1. orthorhombic WMoGe2Si2 [Amm2]: DFT (PBEsol) mean density of states in a window of roughly ±0.2 eV centred on EF 0.157 states/eV per atom
2. gamma′-AlNi3 [Pm-3m]: DFT (PBEsol) mean density of states in a window of roughly ±0.2 eV centred on EF 0.894 states/eV per atom, ⟨vF⟩ 2.384 10⁵ m/s, degree of spin polarisation around EF -39.36 %, largest on-site spin moment 0.240 Bohr magnetons, Drude plasma energy ħω_p averaged over directions 4.391 eV, product of resistivity and electron mean free path, averaged over directions 9.507 10⁻¹⁶ Ω m²; vs experiment: ordered moment = 0.075 μB (cubic Cu3Au type (L1_2), for Ni, magnetisation)
3. Ti3Co3GeSi2 [P-6], +2.4% uniaxial strain along [1-100]: DFT (PBE) mean density of states in a window of roughly ±0.2 eV centred on EF 0.823 states/eV per atom
4. B2NP [P-3m1]: DFT-LDA mean density of states in a window of roughly ±0.2 eV centred on EF 0.098 states/eV per atom